Calculated properties

compound, symmetry, case, expt., method, volume [Å³/atom]
ilmenite-type zinc metastannate, -, -, -, r2SCAN+rVV10, 11.3
InSn2, "Fmmm, orthorhombic", -, -, DFT (r2SCAN), 27.0
HfW2S2Se4, "P3m1, trigonal", -, -, rVV10, 21.8
CdPbO3, "R-3, rhombohedral", -, -, DFT (r2SCAN), 14.0
ordered In0.5Ga0.5N, "Pmn2_1, orthorhombic", -, -, DFT (r2SCAN), 13.3
CeIrSi3, I4mm, -, -, SevenNet-0 (machine-learned potential), 17.6
B4P2AsSb, "P-4m2, tetragonal", under uniaxial strain of -3% in the [001] direction, -, DFT (PBEsol), 13.3
Ca2YS3, "P-3m1, trigonal", -, -, mBEEF, 22.7
SrLaPd6Au4, "Immm, orthorhombic", -, -, DFT (r2SCAN), 19.6
NaCl-type tin antimonide, -, -, volume = 28.79 Å³/atom (diffraction), AM05, 28.6
ordered BaGa0.5Al0.5, "R3m, rhombohedral", -, -, PET-OMAD-S (machine-learned potential), 38.1
W3CrSi2C6, "P3m1, trigonal", -, -, MACE-MPA-0 (machine-learned potential), 11.5
AuSn, Cmcm, -, AuSn (P63/mmc): volume = 22.35 Å³/atom (diffraction), DFT (r2SCAN), 22.1
SrAgCu2, "R-3m, rhombohedral", -, -, MACE-MPA-0 (machine-learned potential), 22.4
Sc2GeMoO8, "I-4, tetragonal", -, -, DFT (PBEsol), 10.4
Zn3SnSe4, "I-42m, tetragonal", -, -, DFT (PBEsol), 25.5
CaMg2Sb2, "P-3m1, trigonal", under an applied pressure of 4 GPa, CaMg2Sb2 (P-3m1) at ambient pressure: volume = 28.51 Å³/atom (diffraction), PET-OMAD-S (machine-learned potential), 25.5
SrCa2O3, "Immm, orthorhombic", -, -, DFT (r2SCAN), 15.8
KZn2BO3Cl2, "R32, rhombohedral", -, -, r2SCAN+D3(BJ)-ATM, 20.4
Pb3Zn2S5, R3m, -, -, optB88-vdW, 25.7
CaAuAs, "Cmcm, orthorhombic", -, -, DFT (PBEsol), 21.8
wurtzite aluminum nitride, -, -, volume = 10.43 Å³/atom (diffraction), DFT (PBEsol), 10.5
InTe, C2/m, -, InTe (Fm-3m): volume = 29.22 Å³/atom (diffraction), PBEsol+D3(BJ), 33.7
CsBiTe2, "R-3m, rhombohedral", -, -, PET-OMAD-S (machine-learned potential), 39.8
Al2B5N6P, "R3m, rhombohedral", +1.5% isotropic strain within the (0001) plane, -, DFT (PBEsol), 8.1
Si2CGe, "Fmm2, orthorhombic", -, -, DFT (PBEsol), 16.3
BaSr3Co2Pd2N2, "Fmmm, orthorhombic", +1% isotropic strain within the (010) plane, -, r2SCAN+SOC, 21.2
Zr2Ti2GeSi, "P4mm, tetragonal", +2% isotropic strain within the (001) plane, -, OFR2, 18.1
CaAl, Cmcm, -, -, DFT (PBEsol), 26.1
AuSnSb, P3m1, at 3 GPa, -, DFT (r2SCAN), 23.9
MgZr3N, "Pmmm, orthorhombic", under an applied pressure of 4 GPa, -, DFT (PBEsol), 17.9
GePb5C2, Pmm2, -, -, DFT (PBEsol), 25.4